ScPdSn (P-62c): calculated and measured properties

Lattice constant a. Calculations give 7.462 Å with r²SCAN. Measurements give 7.475 Å (X-ray diffraction).

Lattice constant c. Calculations give 7.256 Å with r²SCAN. In the lab it is 7.108 Å (X-ray diffraction) and 7.102 Å (X-ray diffraction).